crystal, space group, system, theory, remark, result, lab value
AlBN2, -, "thin film exposing the (11-20) face, about 7 Å thick (on the ordered crystal's own axes), with In for the outermost Al", r²SCAN, -, CBM depth below vacuum 3.2 eV, -
rhombohedral Mg2Sn2As3(11-20) surface, R3m, 10.1 Å film, GGA-PBE, -, work function φ 4.2 eV, -
GeAlAsSe, P4/mmm, "(110) surface, 8.2 Å film", GGA-PBE, -, mean nearest-neighbour distance 2.644 Å; slab thickness between the outermost nuclei 5.633 Å; smallest interatomic separation 2.529 Å, -
monoclinic Si3C2Ge, C2, -, GGA-PBE, doubtful: it includes the strain energy of another functional's geometry, enthalpy of formation 0.1 eV atom⁻¹, -
orthorhombic FeCoB, Pbcm, -, GGA-PBE, -, V/N 9 Å3/atom, -
MgHgS2, R3m, -, GGA-PBEsol, -, computed largest E_g near the Fermi energy 0.701 eV; computed HOMO-LUMO gap 0.701 eV, -
trigonal ZrTi2N3(10-10) surface, P-3m1, 8.0 Å film, GGA-PBEsol, -, surface energy γ 2.9 J m-2, -
monoclinic GeSi2N4, P21/m, "neutral Si vacancy (V_Si) (site 1 of 2), 28-atom cell", SCAN, doubtful, total spin magnetic moment of the cell 4 Bohr magnetons, -
orthorhombic Co2C(100) surface, Pnnm, 4.3 Å film, WC, -, density of electronic states g(E) within roughly 0.2 eV on either side of the Fermi level 1.230 states/eV per atom; near-E_F spin polarization -58.40 %; maximum site-projected spin moment 1.004 Bohr magnetons, -
B4P3N, -, atomically thin sheet, PET-MAD-S 1.6 (machine-learned potential), -, average two-dimensional elastic modulus E_2D 171.0 N/m, -
SnSb2Te4, -, "substitutional Al impurity at the Sn site (Al_Sn) in a sheet, under +1% of biaxial strain in its plane, 1 in 4", GGA-PBEsol, -, unit cell dimension a 4.322 Å; thickness between the outermost atoms 10.82 Å; average of the 6 shortest interatomic distances from the doping site 2.925 Å; relative variation of the area per atom 0.000 %, -
monoclinic InGaO3(001) surface, C2/m, 17.7 Å film, GGA-PBE, -, CBM depth below vacuum 5.9 eV, -
CdHfCl6, R3, -, PBE+D3(BJ), -, Hill-averaged shear modulus G_H 6.88 GPa; Hill Young's modulus E_H 17.64 GPa; C11 29.81 GPa; C12 14.13 GPa; C13 4.38 GPa, -
2H-WS2, P63/mmc, -, r2SCAN+rVV10, -, computed lowest direct band-gap energy E_dir 1.920 eV, "smallest direct gap = 1.97 eV (roughly, as the A exciton's energy, at an unstated temperature, by spectroscopic ellipsometry, on exfoliated multilayer flakes)"
InBr, Cmcm, "sheet, 3 layers", DFT-LDA, -, CBM depth below vacuum 3.5 eV, -
rhombohedral Al2PAs, R3m, "substitutional Sn impurity at the Al site (Sn_Al) (next to 1 As and 3 P), 1 in 14", GGA-PBE, doubtful: it includes the strain energy of another functional's geometry, substitution energy 1.9 eV, -